Computed values

Calculations on Sn2Ge5Si in I-42m, no. 121 (-2% (001) biaxial strain) with LDA yield a volume of 23.5 Å³ per atom.

Calculations on ZrSe2 in Fm-3m with PBE+D3(BJ) (remark: doubtful) yield a density of states within about 0.2 eV of the Fermi level of 0.493 states/eV per atom.

With PBE0@PBE, we obtain for MgCdAlGa3O8 in R3m, no. 160 a calculated smallest direct gap of 4.904 eV.

With SevenNet-l3i5+D3(BJ) (machine-learned potential), we obtain for Sr2ScNbO6 in P4/mmm an energy relative to the Amm2 order of 3.934 meV/atom.

Calculations on scandium orthoaluminate in R3c, no. 161 (+0.8% (0001) biaxial strain) with LDA yield a strain normal to the (0001) plane of -0.655 %.

With PBE+D3(BJ), we obtain for TiTaTe4 in P-3m1, no. 164 (-4.5% [11-20] uniaxial strain) a volume of 24.6 Å³ per atom.

With rev-vdW-DF2, we obtain for Ti2Ag in I4/mmm, no. 139 (-1% (001) biaxial strain) a volume of 17.0 Å³ per atom.

Calculations on MgZnO2 in R-3m with PW91 yield a calculated band gap of 2.48 eV. Measurements on Mg0.5Zn0.5O (alloy) find a band gap of 4.5 eV (film).

With GGA-PBE, we obtain for cubic lanthanum aluminium oxide (+0.8% (001) biaxial strain) (remark: without LO-TO splitting) a top optical phonon of 671 cm⁻¹.

With r²SCAN, we obtain for VCuI2F in P2/m, no. 10 a largest spin moment on one atom of 2.657 μB.

Calculations on B2 CoAl in Pm-3m with WC (remark: doubtful: it includes the strain energy of another functional's geometry) yield an energy relative to the P2/m structure of -185.2 meV/atom.

With AM05, we obtain for RhCuAl2 in Fm-3m, no. 225 (shear strain of +1.12% between the [001] and [110] directions) a density of states within about 0.2 eV of the Fermi level of 0.351 states/eV per atom, a mean Fermi velocity of 8.476 10⁵ m/s, an energy relative to the unstrained cell of 0.509 meV/atom and a shear stress of 1.175 GPa.

Calculations on Al3P2As in C222 (+2.4% biaxial strain in the (001) plane) with PET-OMat-S (machine-learned potential) yield a volume of 22.2 Å³ per atom.

Calculations on GaBSb2 in R3m, no. 160 with GGA-PBE yield an energy of formation of 0.27 eV per atom.

Calculations on ZrTi3V2N6 in Pmm2, no. 25 (+0.8% (001) biaxial strain) with GGA-PBE yield a calculated band gap of 0.00 eV.

With GGA-PBE, we obtain for SnGe in F-43m, no. 216 (under 4.5 GPa pressure) a lattice constant a of 6.049 Å, a density of 5.741 g/cm³, a mean distance to the nearest neighbour of 2.619 Å, a shortest distance from Ge to its first shell of neighbours of 2.619 Å, a longest distance from Ge to its first shell of neighbours of 2.619 Å and a change in volume of -7.857 %.

With GGA-PBEsol, we obtain for gamma-TaNO (+0.75% [010] uniaxial strain) a lattice constant a of 13.01 Å, a lattice constant b of 3.895 Å, a lattice constant c of 6.690 Å, a density of 8.671 g/cm³, a mean distance to the nearest neighbour of 1.950 Å and a shortest distance from N to its first shell of neighbours of 1.917 Å. As measured, TaNO (C2/m) has a = 12.931, b = 3.874, c = 6.698 Å (powder X-ray diffraction, on the paper's own axes).

Calculations on Pt2TeSe3 in P2/m, no. 10 (-1% (001) biaxial strain) with PBE+D3(BJ) (remark: doubtful: it relaxed to a cell whose proportions differ from the given one's by over 8%) yield a calculated band gap of 0.00 eV.

With MACE-MPA-0 (machine-learned potential), we obtain for Ru2Co2PtAl5 in P4mm, no. 99 a shear modulus (Hill average) of 99.69 GPa, a Young's modulus (Hill average) of 255.1 GPa, an elastic constant C11 of 299.6 GPa, an elastic constant C12 of 136.9 GPa, an elastic constant C13 of 135.5 GPa and an elastic constant C33 of 321.3 GPa.

With GGA-PBE, we obtain for red copper oxide in Pn-3m, no. 224 (-0.75% [001] uniaxial strain) a volume of 13.4 Å³ per atom. When unstrained Cu2O (Pn-3m) is measured, the volume is 12.97 Å³/atom (diffraction).

With vdW-DF-cx, we obtain for InAl5N6 in Cm (remark: doubtful) a hole mass (harmonic mean over directions) of 0.949 m_e.

With PET-OMAD-S (machine-learned potential), we obtain for Ti3Mo3C2O4 in P-3m1 a shear modulus (Hill average) of 100.1 GPa, a Young's modulus (Hill average) of 265.8 GPa, an elastic constant C11 of 361.5 GPa, an elastic constant C12 of 163.7 GPa, an elastic constant C13 of 217.8 GPa and an elastic constant C33 of 413.2 GPa.

Calculations on TiRuO4 in P-421m (-1% uniaxial strain along [001]) with SevenNet-0 (machine-learned potential) yield a lowest optical phonon at the zone centre (negative if imaginary) of 101.9 cm⁻¹.

With LDA, we obtain for HfPtSe4 in C2/m, no. 12 (+2% (100) biaxial strain) an energy relative to the unstrained cell of 5.183 meV/atom and a mean in-plane stress, positive in tension of 2.057 GPa.